Computed values

UNi2 (Cmcm)
functional: SevenNet-0 (machine-learned potential)
formation energy: -0.20 eV per atom
expt.: UNi2 (P63/mmc): formation enthalpy = -113.7 kJ/mol (295 K, solution calorimetry in liquid aluminium)